First-principles data

BaPbTi2O6 (P4/mmm) by DFT (PBEsol) → calculated minimum vertical band gap 1.926 eV
cubic zinc(II) sulfide, under biaxial strain of -1% in the (001) plane by HSE06@PBE → calculated minimum vertical band gap 3.413 eV; vs experiment: unstrained ZnS (β, F-43m): band gap = 3.66 eV
aluminium oxide (No. 160) by GW (G₀W₀@PBE) → calculated minimum vertical band gap 6.579 eV; vs experiment: Al2O3 (R-3c): band gap = 8.8 eV
K₂SeCl₃I₃ (No. 160), under 2 GPa pressure by HSE06@PBE → calculated minimum vertical band gap 1.892 eV
CsScCl₄ (No. 137), under biaxial strain of +2% in the (001) plane by HSE06 hybrid DFT → calculated minimum vertical band gap 6.257 eV
Li₂Sn₂O₅ (No. 37), +1.5% strain applied along the [010] axis by DFT (PBEsol) → calculated minimum vertical band gap 1.911 eV
HZO (No. 119) by GW (G₀W₀@PBE) → calculated minimum vertical band gap 6.148 eV
rock-salt barium monoxide by GW (G₀W₀@PBE) → calculated minimum vertical band gap 3.291 eV; vs experiment: smallest direct gap = 3.98 eV (NaCl type, single crystal, 2 K, direct gap at X point)
tausonite (strontium titanium oxide), under biaxial strain of +1% in the (001) plane by DFT-LDA → calculated minimum vertical band gap 2.091 eV; vs experiment: unstrained SrTiO3 (cubic perovskite, Pm-3m): smallest direct gap = 3.77 eV (single crystal, 300 K, spectroscopic ellipsometry)
GaInN₂ (No. 8) by HSE06@PBE → calculated minimum vertical band gap 1.288 eV; vs experiment: In0.5Ga0.5N (alloy, wurtzite, P63mc): band gap = 1.75 eV (film, 295 K, optical absorption)
InGa2AlO6 (R3), +2% biaxial strain in the (0001) plane by HSE06@PBE → calculated minimum vertical band gap 3.792 eV
tin(IV) sulfide (No. 122) by HSE06@PBE → calculated minimum vertical band gap 2.853 eV; vs experiment: SnS2 (CdI2 type, P-3m1): smallest direct gap = 2.88 eV (single crystal, forbidden direct transitions, optical absorption)
BiSbTe₃, ultrathin sheet by HSE06@PBE → calculated minimum vertical band gap 1.378 eV
lithium zinc phosphate (No. 82) by HSE06@PBE → calculated minimum vertical band gap 7.098 eV
Lu₂ScInN₄ (No. 119), under biaxial strain of -0.75% in the (110) plane by RPBE → calculated minimum vertical band gap 0.714 eV
Li₈TiO₆ (No. 148) by DFT (PBE) → calculated minimum vertical band gap 3.622 eV
delafossite CuScO2 (R-3m) by GW (G₀W₀@PBE) → calculated minimum vertical band gap 3.486 eV; vs experiment: optical gap = 3.88 eV (3-layer polytype, powder, UV-vis absorption spectra)
SiGe5N8 (I-4), +2% biaxial strain in the (001) plane by r2SCAN meta-GGA → calculated minimum vertical band gap 2.218 eV
SnSiGe₂ (No. 122), ε_biax = -3% in the (001) plane, all other strains zero by HSE06@PBE → calculated minimum vertical band gap 1.057 eV
W₂Mo₂Se₇Te (No. 156), under biaxial strain of +2% in the (0001) plane by GFN1-xTB (tight binding) → calculated minimum vertical band gap 1.234 eV
SiGe (No. 156), uniaxial strain ∥ [0001]: +1.5%, transverse dimensions constant by HSE06@PBE → calculated minimum vertical band gap 1.098 eV
TaSbO5 (I4mm), at 6 GPa by optB88-vdW → calculated minimum vertical band gap 1.981 eV
In₃P₂As (No. 156) by DFT-LDA → calculated minimum vertical band gap 0.184 eV
SrZrO3 (Imma) by HSE06@PBE → calculated minimum vertical band gap 5.657 eV